cubic Ca2Si
functional: PBE
shear modulus (Hill average): 24.73 GPa
Young's modulus (Hill average): 60.67 GPa
elastic constant C11: 82.96 GPa
elastic constant C12: 14.05 GPa
elastic constant C44: 19.75 GPa
Poisson's ratio (Hill average): 0.227

Mo4AlCrN6 [R3]
functional: PET-OMat-S (machine-learned potential)
shear modulus (Hill average): 163.1 GPa
Young's modulus (Hill average): 416.4 GPa
highest zone-centre vibration of the computed cell: 647.2 cm⁻¹
Poisson's ratio (Hill average): 0.277
longitudinal speed of sound in a polycrystal: 8.184 km/s
transverse speed of sound in a polycrystal: 4.548 km/s

HfNb2CN2 [P-3m1]
functional: MACE-MPA-0 (machine-learned potential)
shear modulus (Hill average): 122.0 GPa
Young's modulus (Hill average): 317.8 GPa
elastic constant C11: 420.8 GPa
elastic constant C12: 185.7 GPa
elastic constant C13: 202.6 GPa
elastic constant C33: 386.8 GPa

rock-salt SrTe
functional: PET-OMAD-S (machine-learned potential)
shear modulus (Hill average): 20.40 GPa
Young's modulus (Hill average): 50.61 GPa
elastic constant C11: 80.71 GPa
elastic constant C12: 8.43 GPa
elastic constant C44: 13.63 GPa
Poisson's ratio (Hill average): 0.241

Ti3W2Si3 [P63/mcm]
functional: PET-MAD-S 1.6 (machine-learned potential)
shear modulus (Hill average): 103.4 GPa
Young's modulus (Hill average): 260.9 GPa
elastic constant C11: 350.0 GPa
elastic constant C12: 145.9 GPa
elastic constant C13: 62.65 GPa
elastic constant C33: 403.5 GPa

TiTaGe2Si2 [F222]
functional: MACE-MPA-0 (machine-learned potential)
shear modulus (Hill average): 117.9 GPa
Young's modulus (Hill average): 287.2 GPa
Poisson's ratio (Hill average): 0.218
longitudinal speed of sound in a polycrystal: 6.464 km/s
transverse speed of sound in a polycrystal: 3.883 km/s
elastic Debye temperature: 515.9 K

Ti3W3Ir2 [Pmm2]
functional: MACE-MPA-0 (machine-learned potential)
shear modulus (Hill average): 100.5 GPa
Young's modulus (Hill average): 269.4 GPa
Poisson's ratio (Hill average): 0.340

In2ScGaAl2N6 [Cm]
functional: PET-OMat-S+D3(BJ) (machine-learned potential)
shear modulus (Hill average): 71.21 GPa
Young's modulus (Hill average): 185.4 GPa
highest zone-centre vibration of the computed cell: 762.1 cm⁻¹
energy of mixing from InGaAlN3 and InScAlN3 in the Cm structure: 5.607 meV/atom
Poisson's ratio (Hill average): 0.302
longitudinal speed of sound in a polycrystal: 6.949 km/s

K5SrCaP3 [I-4m2]
functional: r2SCAN
shear modulus (Hill average): 14.43 GPa
Young's modulus (Hill average): 35.96 GPa
Poisson's ratio (Hill average): 0.246
longitudinal speed of sound in a polycrystal: 4.485 km/s
transverse speed of sound in a polycrystal: 2.603 km/s
elastic Debye temperature: 269.6 K

In3Al2As4Sb [R3m]
functional: PBE
shear modulus (Hill average): 17.81 GPa
Young's modulus (Hill average): 47.84 GPa
elastic constant C11: 73.64 GPa
elastic constant C12: 49.48 GPa
elastic constant C13: 27.33 GPa
elastic constant C33: 101.8 GPa

Cs6OBrCl3 [R-3c]
functional: PBEsol
shear modulus (Hill average): 6.35 GPa
Young's modulus (Hill average): 16.16 GPa
elastic constant C11: 19.61 GPa
elastic constant C12: 7.77 GPa
elastic constant C13: 6.59 GPa
elastic constant C33: 25.46 GPa

ScAlIn2O6 [Cm]
functional: MACE-MPA-0 (machine-learned potential)
remark: doubtful: this method may have relaxed the cell to another structure than the given one
shear modulus (Hill average): 47.92 GPa
Young's modulus (Hill average): 119.1 GPa
highest zone-centre vibration of the computed cell: 741.6 cm⁻¹

Cd5HgS2Se4 [P3m1]
functional: PET-MAD-S 1.6 (machine-learned potential)
shear modulus (Hill average): 15.97 GPa
Young's modulus (Hill average): 43.39 GPa
elastic constant C11: 74.37 GPa
elastic constant C12: 41.53 GPa
elastic constant C13: 37.08 GPa
elastic constant C33: 80.82 GPa

SiC7 [P-43m]
functional: WC
shear modulus (Hill average): 337.0 GPa
Young's modulus (Hill average): 758.7 GPa
energy of mixing from C and Si in the Fd-3m structure: 406.8 meV/atom
Poisson's ratio (Hill average): 0.126
Vickers hardness (empirical estimate): 50.89 GPa
longitudinal speed of sound in a polycrystal: 15.32 km/s

CrNiTe2 [Imm2]
functional: SevenNet-l3i5 (machine-learned potential)
shear modulus (Hill average): 25.84 GPa
Young's modulus (Hill average): 69.46 GPa

Zn2GeSiN4 [Pc]
functional: MACE-MPA-0 (machine-learned potential)
shear modulus (Hill average): 100.8 GPa
Young's modulus (Hill average): 254.9 GPa
Poisson's ratio (Hill average): 0.264

GaSb
functional: PET-MAD-S 1.6 (machine-learned potential)
shear modulus (Hill average): 28.70 GPa
Young's modulus (Hill average): 71.96 GPa
elastic constant C11: 74.39 GPa
elastic constant C12: 35.85 GPa
elastic constant C44: 37.48 GPa
Poisson's ratio (Hill average): 0.254
experimental value: shear modulus = 34.2 GPa (isotropic average of measured elastic constants), Young's modulus = 85 GPa (polycrystal, 298 K), C11 = 88.5 GPa (ZnS type, single crystal, adiabatic), C12 = 40.3 GPa (cubic), C44 = 43.22 GPa (single crystal, 300 K), Poisson's ratio = 0.248 (isotropic average of measured elastic constants)

Cs2SnI6 [Fm-3m]
functional: MACE-MPA-0 (machine-learned potential)
shear modulus (Hill average): 3.32 GPa
Young's modulus (Hill average): 8.88 GPa
elastic constant C11: 11.88 GPa
elastic constant C12: 7.67 GPa
elastic constant C44: 4.51 GPa
Poisson's ratio (Hill average): 0.337

GaAl5As5P [Pmm2]
functional: PET-OMat-S (machine-learned potential)
shear modulus (Hill average): 40.71 GPa
Young's modulus (Hill average): 101.8 GPa
highest zone-centre vibration of the computed cell: 412.8 cm⁻¹
energy of mixing from GaAl5As6 and GaAl5P6 in the Pmm2 structure: 1.486 meV/atom
Poisson's ratio (Hill average): 0.251
Vickers hardness (empirical estimate): 6.147 GPa

Mg2Zn3CdSSe5 [P3m1]
functional: PET-OMAD-S (machine-learned potential)
shear modulus (Hill average): 18.13 GPa
Young's modulus (Hill average): 48.96 GPa
elastic constant C11: 79.09 GPa
elastic constant C12: 42.45 GPa
elastic constant C13: 36.18 GPa
elastic constant C33: 103.7 GPa

In5Ga3Te2Se2S4 [P3m1]
functional: PET-OMAD-S+D3(BJ) (machine-learned potential)
shear modulus (Hill average): 20.55 GPa
Young's modulus (Hill average): 52.07 GPa
elastic constant C11: 76.51 GPa
elastic constant C12: 26.72 GPa
elastic constant C13: 18.61 GPa
elastic constant C33: 58.48 GPa

CrMo3FeCoB4 [Pm]
functional: SevenNet-l3i5 (machine-learned potential)
shear modulus (Hill average): 111.7 GPa
Young's modulus (Hill average): 297.7 GPa
highest zone-centre vibration of the computed cell: 639.5 cm⁻¹
energy of mixing from Mo4FeCoB4 and Cr4FeCoB4 in the P4/m structure: 18.32 meV/atom
Poisson's ratio (Hill average): 0.332
longitudinal speed of sound in a polycrystal: 7.378 km/s

La3YGe2I4 [Pm]
functional: PBE+D3(BJ)
shear modulus (Hill average): 14.39 GPa
Young's modulus (Hill average): 36.19 GPa
highest zone-centre vibration of the computed cell: 187.5 cm⁻¹
energy of mixing from La2GeI2 and Y2GeI2 in the R-3m structure: 5.731 meV/atom
Poisson's ratio (Hill average): 0.257

AgFeAs [P4/nmm]
functional: SevenNet-l3i5 (machine-learned potential)
remark: doubtful: it relaxed to a cell whose proportions differ from the given one's by over 8%
shear modulus (Hill average): 14.23 GPa
Young's modulus (Hill average): 40.87 GPa
elastic constant C11: 108.7 GPa
elastic constant C12: 94.28 GPa
elastic constant C13: 101.1 GPa
elastic constant C33: 198.9 GPa